Simulation summary

1. Cd5S4Te in P3m1: GGA-PBEsol bulk modulus 55 GPa
2. MoSiTi in Ima2: GGA-PBEsol bulk modulus 201 GPa
3. CHf<sub>2</sub>N<sub>3</sub>Ti<sub>2</sub> in Pmm2: PET-OMat-S (machine-learned potential) bulk modulus 254 GPa
4. W3Cu in Pm-3n: r2SCAN meta-GGA bulk modulus 283 GPa
5. Ru<sub>4</sub>V<sub>3</sub>Zr in Im-3m: SevenNet-0 (machine-learned potential) bulk modulus 208 GPa
6. Cd<sub>2</sub>Hg<sub>2</sub>Te<sub>5</sub>Zn in Cm: Stillinger-Weber (force field) bulk modulus 44 GPa
7. RbMg4P2As in P4/mmm: PET-OMat-S (machine-learned potential) bulk modulus 28 GPa
8. HfV3Al2C2 in P3m1: PET-OMat-S (machine-learned potential) bulk modulus 145 GPa
9. YRuZn in P-6m2: PET-OMAD-S (machine-learned potential) bulk modulus 104 GPa
10. Br<sub>2</sub>Cl<sub>2</sub>Cs<sub>2</sub>Pt in Pmm2: GGA-PBEsol bulk modulus 10 GPa
11. V2SSe2Te in P3m1: rVV10 bulk modulus 30 GPa
12. Mn<sub>3</sub>Pd<sub>2</sub> in P4/mmm: PET-OMat-S (machine-learned potential) (remark: not the ground state) bulk modulus 125 GPa
13. CGe<sub>4</sub>Sn in P3m1: HSEsol bulk modulus 81 GPa
14. Au<sub>2</sub>BiCsK<sub>3</sub>Sb in Pm: GGA-PBEsol bulk modulus 17 GPa
15. Rb2LuGaBrCl5 in P1: HSE06 hybrid DFT bulk modulus 17 GPa
16. LiPbRhTi in F-43m: PET-OMAD-S (machine-learned potential) bulk modulus 126 GPa
17. Al<sub>2</sub>As<sub>2</sub>Ca in R-3m: GGA-PBEsol bulk modulus 62 GPa
18. Al<sub>2</sub>AuLaZn in I-4m2: HSE06 hybrid DFT bulk modulus 85 GPa
19. AlGa3S4F4 in P3m1: PET-MAD-S 1.6+D3(BJ) (machine-learned potential) bulk modulus 38 GPa
20. CNNbTi in P2/m: GGA-PBEsol bulk modulus 305 GPa
21. Y3SeS2 in P-3m1: PET-OMAD-S (machine-learned potential) bulk modulus 91 GPa
22. AsGa<sub>2</sub>InP<sub>2</sub> in I-4m2: PET-MAD-S 1.6 (machine-learned potential) bulk modulus 67 GPa
23. Ag<sub>4</sub>AlInPt<sub>2</sub> in P-6m2: PET-OMAD-S (machine-learned potential) bulk modulus 123 GPa
24. SZO in Imma: GGA-PBEsol bulk modulus 159 GPa [expt.: SrZrO3 (Pnma): bulk modulus = 157 GPa (powder, quoted from McKnight et al. and Knight and Bull)]
25. HfMo<sub>5</sub>Nb<sub>2</sub> in I4/mmm: GGA-PBEsol bulk modulus 230 GPa
26. Cu3BS4 in I-42m: GGA-PBEsol bulk modulus 109 GPa
27. AlCo<sub>6</sub>Cu<sub>3</sub>W<sub>2</sub> in I4mm: GGA-PBEsol bulk modulus 221 GPa
28. Rb<sub>2</sub>SnTe<sub>4</sub>Zn in I-42m: PBE0 bulk modulus 16 GPa
29. Ga<sub>2</sub>SnTe in I-42d: DFT-LDA bulk modulus 48 GPa
30. Li<sub>2</sub>SSnTe<sub>2</sub> in P3m1: GGA-PBEsol bulk modulus 33 GPa
31. K<sub>4</sub>PdPtS<sub>4</sub> in Cm: HSE06 hybrid DFT bulk modulus 37 GPa
32. Ba<sub>3</sub>STe<sub>2</sub> in I4/mmm: GGA-PBEsol bulk modulus 35 GPa